First-principles data

Compound	Space group	System	Functional	Computed band gap [eV]	expt.
BaSrHfZrO6	Pmmm	with the lattice vectors of BaCaHfZrO6	GLLB-SC	6.50	-
Ga2AlN3	R3	+2.4% (0001) biaxial strain	HSE06@PBE	3.30	Ga2AlN3 (alloy, P63mc): band gap = 4.09 eV (film, photoluminescence peak)